DFT results

r2SCAN meta-GGA gives tetragonal NiCu2Zn (space group P4/mmm) (+3% strain applied along the [001] axis) (remark: doubtful) an average band velocity magnitude at EF of 6.215 10⁵ m/s. r2SCAN meta-GGA predicts that monoclinic AuInMn3O8 (space group Cm) has a highest spin magnetic moment among all atomic sites of 3.010 μ_B. GGA-PBEsol gives θ-Al2O3 (+1% isotropic strain within the (001) plane) a longest O bond length in the first coordination shell of 2.016 angstrom and a strain component in the direction normal to (001) of -0.523 %. r2SCAN meta-GGA predicts that cubic ordered Ba0.5Sr0.5HfO3 (space group Fm-3m) (-1.2% isotropic strain within the (001) plane) has a volume per atom of 13.9 Å3/atom. AM05 predicts that monoclinic HfZr2O6 (space group C2) has a theoretical direct gap Eg,dir of 4.862 eV. LDA (VWN) predicts that tetragonal Mn3Co2Ni (space group P4/mmm) has a net spin moment of 2.11 Bohr magnetons per atom. GGA-PBEsol gives MnFe2Ni3 (space group C2/m) (-3% uniaxial strain along [100]) a longest Ni bond length in the first coordination shell of 2.498 angstrom and a ⟨ε⊥⟩ of 1.102 %. GGA-PBE gives tetragonal TaMo2 (space group I4/mmm) a volume per atom of 16.5 Å3/atom. GGA-PBEsol gives 6H-ZnS (space group P63mc) (P63mc (form 1) before relaxation) a lattice parameter a of 3.787 angstrom, a lattice parameter c of 18.59 angstrom, a ρ_calc of 4.205 g/cm³, a mean nearest-neighbour (NN) spacing of 2.320 angstrom and a closest interatomic contact involving zinc of 2.319 angstrom. Experimentally, ZnS (P63mc) has a = 3.82, c = 18.72 Å (6H) and a density of 4.099 g/cm³ (6H). DFT-LDA gives hexagonal TaNbMoP3 (space group P-6) a formation enthalpy of -0.98 eV atom⁻¹. DFT-LDA gives monoclinic LaLuTa2O8 (space group C2) (-2.4% isotropic strain within the (100) plane) an electron band mass of 1.33 m₀. GGA-PBE predicts that tetragonal CuS (space group P42/mmc) (under 5 GPa) has a lattice parameter a of 3.394 angstrom, a lattice parameter c of 5.994 angstrom, a ρ_calc of 4.599 g/cm³, a mean nearest-neighbour (NN) spacing of 2.264 angstrom, a minimum first-shell distance around Cu of 2.264 angstrom and a longest Cu bond length in the first coordination shell of 2.264 angstrom. Measurements on CuS (covellite, P63/mmc) at ambient pressure find a density of 4.7 g/cm³ (specific gravity of mineral). GW (G0W0@PBE) predicts that orthorhombic AlNbO4 (space group Cmmm) (+2.4% isotropic strain within the (010) plane) has a theoretical direct gap Eg,dir of 2.863 eV. EAM (force field) gives rhombohedral TiW (space group R-3m) a volume per atom of 17.6 Å3/atom. SCAN gives trigonal PbCdSSe (space group P3m1) (-1% strain applied along the [11-20] axis) a reciprocal of the direction-averaged inverse hole effective mass of 0.510 m₀. r2SCAN meta-GGA gives rhombohedral ordered MnNi2In0.5Ga0.5 (space group R-3m) (-1.2% strain applied along the [1-100] axis) an average DOS within approximately ±0.2 eV of the Fermi level of 0.626 states/eV per atom, a spin polarization near EF of -43.25 % and a highest spin magnetic moment among all atomic sites of 3.750 μ_B. r2SCAN meta-GGA predicts that monoclinic ordered Hf0.25Zr0.25Ti0.5N (space group Cm) (+1.5% strain applied along the [010] axis) has an average DOS within approximately ±0.2 eV of the Fermi level of 0.392 states/eV per atom. PBE+D3(BJ) gives CdI2-type HfSe2 (-0.75% isotropic strain within the (0001) plane) a theoretical energy gap of 0.17 eV. In experiments on unstrained HfSe2 (1T octahedral layered, P-3m1), the band gap is 1.13 eV. GGA-PBE predicts that monoclinic Pb2SnTiO6 (space group P21/c) (remark: doubtful) has an electron band mass of 0.69 m₀. SevenNet-0 (machine-learned potential) gives Cs2LiAsBr6 (space group P4/mmm) (remark: without LO-TO splitting) an ω_max(Γ) of 188 cm-1. r²SCAN+D4 predicts that monoclinic ordered In0.5Ga0.5P (space group Cm) (+0.75% strain applied along the [100] axis) has an electron band mass of 0.10 m₀. When In0.5Ga0.5P (alloy, F-43m) is measured, the electron mass is 0.092 m_e (film, optically detected cyclotron resonance). r2SCAN meta-GGA gives monoclinic Ta2Nb3TiC6 (space group Pm) (ε = -3.6% along [010], all other strain components zero) an average DOS within approximately ±0.4 eV of the Fermi level of 0.315 states/eV per atom, a strain energy per atom of 29.81 meV/atom and a σ_uniaxial (tensile > 0) of -24.45 GPa. EAM (force field) gives hcp Ag (-1.2% isotropic strain within the (10-10) plane) (remark: without LO-TO splitting) an ω_max(Γ) of 182 cm-1. DFT-LDA predicts that a 2D sheet of ordered Hf0.5Zr0.5Se2 (remark: doubtful: the gap is so narrow that the bands may be inverted) has a reciprocal of the direction-averaged inverse hole effective mass of 0.156 m₀.